First-principles data

InGa2P3 [I-4m2]
functional: GFN1-xTB (tight binding)
remark: without LO-TO splitting
highest zone-center phonon frequency: 348 cm-1

Al2Ga2SiO8 [C2/m]
functional: HSEsol
remark: doubtful: it includes the strain energy of another functional's geometry
energy of mixing from Al4SiO8 and Ga4SiO8 in the C2/m structure: -13.88 meV/atom

Cd4As3P5 [P2, no. 3]
functional: GLLB-SC
remark: doubtful
hole mass (harmonic mean over directions): 0.700 m_e

Mg2AlBiO6 [R3, no. 146]
functional: SevenNet-l3i5 (machine-learned potential)
elastic constant C44: 80.93 GPa
Poisson's ratio (Hill average): 0.278
longitudinal speed of sound in a polycrystal: 6.814 km/s
transverse speed of sound in a polycrystal: 3.779 km/s
elastic Debye temperature: 562.4 K

Ba2CaB2O6 [R-3m]
functional: DFT-PBEsol
volume: 14 Å³/atom
experiment: Ba2CaB2O6 (C2/m): volume 13.76 Å³/atom (diffraction)

Ru2CuAl3 [P4/mmm, no. 123]
functional: PET-OMat-S (machine-learned potential)
formation energy: -0.6 eV/atom

In2O3 [Pnma]
functional: DFT-r2SCAN
density: 7.777 g/cm³
mean distance to the nearest neighbour: 2.132 Å
lattice constant a: 5.732 Å
lattice constant b: 3.162 Å
lattice constant c: 13.08 Å
mean distance from In to its 7 nearest neighbours: 2.292 Å
experiment: In2O3 (bcc, Ia-3): density 7.18 g/cm³

LiBa4CuC2O10 [I-42m]
functional: MACE-MPA-0 (machine-learned potential)
volume: 15 Å³/atom